At the PET-OMat-S (machine-learned potential) level, Mn4Co8Sn3Si [R-3m] shows a stiffness matrix element C44 of 77.63 GPa, a Voigt-Reuss-Hill Poisson ratio ν_VRH of 0.296, a longitudinal sound velocity v_l (polycrystalline) of 5.848 km/s, a speed of sound (shear waves, polycrystal) of 3.146 km/s and a Debye temperature (elastic) of 446.3 K.

At the PET-OMat-S (machine-learned potential) level, Mg4NSb2 [I4/mmm, no. 139] (lattice parameters set to Mg4Bi2N values) shows a stiffness matrix element C44 of 28.43 GPa, a Voigt-Reuss-Hill Poisson ratio ν_VRH of 0.287, a longitudinal sound velocity v_l (polycrystalline) of 4.509 km/s, a speed of sound (shear waves, polycrystal) of 2.466 km/s and a Debye temperature (elastic) of 296.8 K.

According to PET-OMat-S (machine-learned potential), FeLa2Rh4Sb3 [P-4m2, no. 115] has a stiffness matrix element C44 of 44.23 GPa, a Voigt-Reuss-Hill Poisson ratio ν_VRH of 0.354, a longitudinal sound velocity v_l (polycrystalline) of 4.397 km/s, a speed of sound (shear waves, polycrystal) of 2.089 km/s and a Debye temperature (elastic) of 253.7 K.

At the PET-OMat-S (machine-learned potential) level, FePt9V2 [P4/mmm, no. 123] shows a stiffness matrix element C44 of 119.5 GPa, a Voigt-Reuss-Hill Poisson ratio ν_VRH of 0.321, a longitudinal sound velocity v_l (polycrystalline) of 4.377 km/s, a speed of sound (shear waves, polycrystal) of 2.247 km/s and a Debye temperature (elastic) of 304.1 K.

At the MACE-MPA-0 (machine-learned potential) level, ordered SnS0.25Te0.75 [R3m, no. 160] shows a stiffness matrix element C44 of 23.13 GPa, a Voigt-Reuss-Hill Poisson ratio ν_VRH of 0.283, a longitudinal sound velocity v_l (polycrystalline) of 2.860 km/s, a speed of sound (shear waves, polycrystal) of 1.575 km/s and a Debye temperature (elastic) of 164.1 K.

At the SevenNet-0+D3(BJ) (machine-learned potential) level, F4La2Se2Sr [I4/mmm, no. 139] shows a stiffness matrix element C44 of 28.61 GPa, a Voigt-Reuss-Hill Poisson ratio ν_VRH of 0.292, a longitudinal sound velocity v_l (polycrystalline) of 4.251 km/s, a speed of sound (shear waves, polycrystal) of 2.305 km/s and a Debye temperature (elastic) of 287.8 K.

According to PET-OMAD-S (machine-learned potential), Bi2LaLi2Na [P-3m1, no. 164] has a stiffness matrix element C44 of 24.81 GPa, a Voigt-Reuss-Hill Poisson ratio ν_VRH of 0.222, a longitudinal sound velocity v_l (polycrystalline) of 3.089 km/s, a speed of sound (shear waves, polycrystal) of 1.847 km/s and a Debye temperature (elastic) of 207.2 K.

At the PET-OMat-S (machine-learned potential) level, UFeAl [P-62m] shows a stiffness matrix element C44 of 74.00 GPa and a Voigt-Reuss-Hill Poisson ratio ν_VRH of 0.394.

At the r2SCAN level, niobium arsenide (NbAs) [I4_1md, no. 109] (lattice parameters set to NbP values) shows a stiffness matrix element C44 of 100.4 GPa, a Voigt-Reuss-Hill Poisson ratio ν_VRH of 0.308, a longitudinal sound velocity v_l (polycrystalline) of 6.832 km/s, a speed of sound (shear waves, polycrystal) of 3.597 km/s and a Debye temperature (elastic) of 475.8 K. Experimentally, unstrained NbAs (Weyl semimetal phase, I41md) has a Debye temperature of 450 K (single crystal, calorimetric, thermal relaxation calorimetry).

At the EAM (force field) level, Fe2NiPt [P4/mmm, no. 123] shows a stiffness matrix element C44 of 85.30 GPa, a Voigt-Reuss-Hill Poisson ratio ν_VRH of 0.388, a longitudinal sound velocity v_l (polycrystalline) of 4.211 km/s, a speed of sound (shear waves, polycrystal) of 1.800 km/s and a Debye temperature (elastic) of 266.5 K.

At the HSE06 level, MoRh3Al2 [P4/mmm] shows a stiffness matrix element C44 of 163.2 GPa, a Voigt-Reuss-Hill Poisson ratio ν_VRH of 0.254, a longitudinal sound velocity v_l (polycrystalline) of 6.849 km/s, a speed of sound (shear waves, polycrystal) of 3.933 km/s and a Debye temperature (elastic) of 547.0 K.

According to SevenNet-0 (machine-learned potential), FePt4PdP [P4/mmm] has a stiffness matrix element C44 of 48.59 GPa, a Voigt-Reuss-Hill Poisson ratio ν_VRH of 0.383, a longitudinal sound velocity v_l (polycrystalline) of 4.194 km/s, a speed of sound (shear waves, polycrystal) of 1.829 km/s and a Debye temperature (elastic) of 248.7 K.

At the MACE-MPA-0 (machine-learned potential) level, Hf2Ti3Fe [R-3m] shows a stiffness matrix element C44 of 49.31 GPa, a Voigt-Reuss-Hill Poisson ratio ν_VRH of 0.335, a longitudinal sound velocity v_l (polycrystalline) of 4.784 km/s, a speed of sound (shear waves, polycrystal) of 2.386 km/s and a Debye temperature (elastic) of 309.1 K.

At the MACE-MPA-0 (machine-learned potential) level, Co4MnPd4 [I4/mmm, no. 139] shows a stiffness matrix element C44 of 95.45 GPa, a Voigt-Reuss-Hill Poisson ratio ν_VRH of 0.312, a longitudinal sound velocity v_l (polycrystalline) of 5.161 km/s, a speed of sound (shear waves, polycrystal) of 2.696 km/s and a Debye temperature (elastic) of 376.9 K.

According to PET-OMat-S (machine-learned potential), IrKS2 [P6_3/mmc, no. 194] has a stiffness matrix element C44 of 27.92 GPa, a Voigt-Reuss-Hill Poisson ratio ν_VRH of 0.285, a longitudinal sound velocity v_l (polycrystalline) of 4.274 km/s, a speed of sound (shear waves, polycrystal) of 2.345 km/s and a Debye temperature (elastic) of 284.9 K.

According to MACE-MPA-0 (machine-learned potential), Y3As2 [R-3m] has a stiffness matrix element C44 of 21.02 GPa, a Voigt-Reuss-Hill Poisson ratio ν_VRH of 0.298, a longitudinal sound velocity v_l (polycrystalline) of 4.350 km/s, a speed of sound (shear waves, polycrystal) of 2.333 km/s and a Debye temperature (elastic) of 255.6 K.

According to PBEsol, HgMg3S3Te [P3m1, no. 156] has a stiffness matrix element C44 of 11.80 GPa, a Voigt-Reuss-Hill Poisson ratio ν_VRH of 0.372, a longitudinal sound velocity v_l (polycrystalline) of 4.165 km/s, a speed of sound (shear waves, polycrystal) of 1.881 km/s and a Debye temperature (elastic) of 214.1 K.

According to SevenNet-l3i5 (machine-learned potential), Ca2MgZnN [P4/mmm] has a stiffness matrix element C44 of 33.98 GPa, a Voigt-Reuss-Hill Poisson ratio ν_VRH of 0.252, a longitudinal sound velocity v_l (polycrystalline) of 5.763 km/s, a speed of sound (shear waves, polycrystal) of 3.318 km/s and a Debye temperature (elastic) of 402.2 K.

At the BEEF-vdW level, Cu3Au-type HfIr3 (under an applied pressure of 2 GPa) shows a stiffness matrix element C44 of 209.3 GPa, a Voigt-Reuss-Hill Poisson ratio ν_VRH of 0.263, a longitudinal sound velocity v_l (polycrystalline) of 4.923 km/s, a speed of sound (shear waves, polycrystal) of 2.793 km/s and a Debye temperature (elastic) of 370.3 K.

At the PBEsol level, As2CdPb [I-42d, no. 122] shows a stiffness matrix element C44 of 26.02 GPa, a Voigt-Reuss-Hill Poisson ratio ν_VRH of 0.329, a longitudinal sound velocity v_l (polycrystalline) of 3.351 km/s, a speed of sound (shear waves, polycrystal) of 1.691 km/s and a Debye temperature (elastic) of 182.8 K.

According to N12, LiNbPtZn [F-43m, no. 216] has a stiffness matrix element C44 of 124.5 GPa, a Voigt-Reuss-Hill Poisson ratio ν_VRH of 0.285, a longitudinal sound velocity v_l (polycrystalline) of 5.013 km/s, a speed of sound (shear waves, polycrystal) of 2.747 km/s and a Debye temperature (elastic) of 375.4 K.

At the PET-MAD-S 1.6 (machine-learned potential) level, Ba4ISbTe2 [I4/mmm, no. 139] shows a stiffness matrix element C44 of 10.82 GPa, a Voigt-Reuss-Hill Poisson ratio ν_VRH of 0.247, a longitudinal sound velocity v_l (polycrystalline) of 3.135 km/s, a speed of sound (shear waves, polycrystal) of 1.818 km/s and a Debye temperature (elastic) of 169.6 K.

At the SevenNet-l3i5 (machine-learned potential) level, Ag8Ni [I4/mmm] shows a stiffness matrix element C44 of 43.31 GPa, a Voigt-Reuss-Hill Poisson ratio ν_VRH of 0.373, a longitudinal sound velocity v_l (polycrystalline) of 3.858 km/s, a speed of sound (shear waves, polycrystal) of 1.739 km/s and a Debye temperature (elastic) of 225.5 K.

At the PET-OMat-S (machine-learned potential) level, C5MoSn4 [P3m1, no. 156] shows a stiffness matrix element C44 of 43.80 GPa, a Voigt-Reuss-Hill Poisson ratio ν_VRH of 0.294, a longitudinal sound velocity v_l (polycrystalline) of 5.702 km/s, a speed of sound (shear waves, polycrystal) of 3.081 km/s and a Debye temperature (elastic) of 408.7 K.

At the MACE-MPA-0 (machine-learned potential) level, GeMg2S4 [P-3m1, no. 164] shows a stiffness matrix element C44 of 23.34 GPa, a Voigt-Reuss-Hill Poisson ratio ν_VRH of 0.306, a longitudinal sound velocity v_l (polycrystalline) of 5.535 km/s, a speed of sound (shear waves, polycrystal) of 2.927 km/s and a Debye temperature (elastic) of 353.1 K.

At the SevenNet-l3i5 (machine-learned potential) level, Cu2Ga2O5Se2Sr3 [I4/mmm, no. 139] shows a stiffness matrix element C44 of 35.44 GPa, a Voigt-Reuss-Hill Poisson ratio ν_VRH of 0.300, a longitudinal sound velocity v_l (polycrystalline) of 4.764 km/s, a speed of sound (shear waves, polycrystal) of 2.546 km/s and a Debye temperature (elastic) of 339.7 K.

According to MACE-MPA-0 (machine-learned potential), LuNiSi [I4_1md, no. 109] (lattice parameters set to CeNiSi values) has a stiffness matrix element C44 of 32.91 GPa, a Voigt-Reuss-Hill Poisson ratio ν_VRH of 0.316, a longitudinal sound velocity v_l (polycrystalline) of 3.798 km/s, a speed of sound (shear waves, polycrystal) of 1.970 km/s and a Debye temperature (elastic) of 245.8 K.

According to MACE-MPA-0 (machine-learned potential), Al2Fe5V [R-3m, no. 166] has a stiffness matrix element C44 of 91.36 GPa, a Voigt-Reuss-Hill Poisson ratio ν_VRH of 0.277, a longitudinal sound velocity v_l (polycrystalline) of 6.982 km/s, a speed of sound (shear waves, polycrystal) of 3.879 km/s and a Debye temperature (elastic) of 563.4 K.

At the PET-OMat-S (machine-learned potential) level, Mg2STe3Zn2 [R3m, no. 160] shows a stiffness matrix element C44 of 14.14 GPa, a Voigt-Reuss-Hill Poisson ratio ν_VRH of 0.327, a longitudinal sound velocity v_l (polycrystalline) of 3.779 km/s, a speed of sound (shear waves, polycrystal) of 1.915 km/s and a Debye temperature (elastic) of 207.1 K.

According to MACE-MPA-0 (machine-learned potential), PdPt2Si3Ti3 [P3m1, no. 156] has a stiffness matrix element C44 of 25.67 GPa, a Voigt-Reuss-Hill Poisson ratio ν_VRH of 0.389, a longitudinal sound velocity v_l (polycrystalline) of 4.598 km/s, a speed of sound (shear waves, polycrystal) of 1.963 km/s and a Debye temperature (elastic) of 254.9 K.

According to SevenNet-l3i5 (machine-learned potential), F6RhSb [R-3, no. 148] has a stiffness matrix element C44 of 26.40 GPa, a Voigt-Reuss-Hill Poisson ratio ν_VRH of 0.184, a longitudinal sound velocity v_l (polycrystalline) of 3.108 km/s, a speed of sound (shear waves, polycrystal) of 1.935 km/s and a Debye temperature (elastic) of 253.4 K.

According to PET-OMat-S (machine-learned potential), Au6MgPd [I4/mmm, no. 139] has a stiffness matrix element C44 of 24.25 GPa, a Voigt-Reuss-Hill Poisson ratio ν_VRH of 0.416, a longitudinal sound velocity v_l (polycrystalline) of 3.131 km/s, a speed of sound (shear waves, polycrystal) of 1.189 km/s and a Debye temperature (elastic) of 154.8 K.